DFT results

HSE run on Ga₂Al₂B₃P₇ (Imm2) finished: mean atomic volume = 16.3 A^3/atom
HSE run on In₅NP₂As₂ (R3m), biaxial ε∥ = -2.4%, (0001) plane finished: mean atomic volume = 23.8 A^3/atom
GGA-PBEsol run on Sc₂InN₃ (P3̄m1) finished: mean atomic volume = 11.6 A^3/atom
rSCAN run on Ta₄C₂SiGe (P6̄m2) finished: mean atomic volume = 13.9 A^3/atom
SCAN+rVV10 run on silicon disulfide (SiS₂) (Pna2₁) finished: mean atomic volume = 21.5 A^3/atom [observed: SiS2 (I-42d): volume 21.34 Å³/atom (diffraction)]
PET-MAD-S 1.6 (machine-learned potential) run on In₃NAs₂ (P3m1), biaxial ε∥ = -1%, (101̄0) plane finished: mean atomic volume = 23.5 A^3/atom
PET-OMat-S (machine-learned potential) run on Al2PBi (I-42d), +1.5% uniaxial strain along [001] finished: mean atomic volume = 26.3 A^3/atom
GGA-PBEsol run on Ag8In (I4/mmm) finished: mean atomic volume = 17.1 A^3/atom
DFT-LDA run on CaF2-type nickel disilicide finished: mean atomic volume = 12.8 A^3/atom [observed: volume 13.17 Å³/atom (diffraction)]
TPSS run on YNi₂Al₃ (P6/mmm) finished: mean atomic volume = 15.7 A^3/atom
GFN1-xTB (tight binding) run on GaAl5P5As (Cm) finished: mean atomic volume = 21.6 A^3/atom
SevenNet-l3i5 (machine-learned potential) run on BaCdTe₂ (I4̄m2) finished: mean atomic volume = 37.1 A^3/atom
HSE run on PdNiAuIn (Pmmm) finished: mean atomic volume = 15.6 A^3/atom
r²SCAN run on ordered Mg₀.₇₅Cd₀.₂₅O (Pmmm), +0.75% uniaxial deformation along [100] finished: mean atomic volume = 10.4 A^3/atom
r2SCAN+SOC run on Zn₃SiGe₂P₆ (C2) finished: mean atomic volume = 19.5 A^3/atom
GGA-PBEsol run on KGeP (P3m1) finished: mean atomic volume = 24.8 A^3/atom
r²SCAN run on lead dioxide (PbO₂) (Pnma) finished: mean atomic volume = 13.3 A^3/atom [observed: PbO2 (P42/mnm): volume 13.88 Å³/atom (diffraction)]
r²SCAN run on NaScOsH₆ (F4̄3m), pressure: 8 GPa finished: mean atomic volume = 7.9 A^3/atom
r²SCAN run on PdPtSn₂ (Pmn2₁) finished: mean atomic volume = 19.5 A^3/atom
HSE run on Al₃Ga₂Sb₂As₃ (Cm), biaxial ε∥ = -0.5%, (001) plane finished: mean atomic volume = 25.1 A^3/atom
r2SCAN+D3(BJ)-ATM+SOC run on Ti₃TaIn₂C₂ (P3m1) finished: mean atomic volume = 14.9 A^3/atom
SG4 run on Zn2ZrN2 (P-3m1) finished: mean atomic volume = 12.3 A^3/atom
DFT-LDA run on La₂AgCd₃ (P6̄m2), pressure: 1.5 GPa finished: mean atomic volume = 23.0 A^3/atom
GGA-PBEsol run on CaPt3P (I4mm) finished: mean atomic volume = 17.1 A^3/atom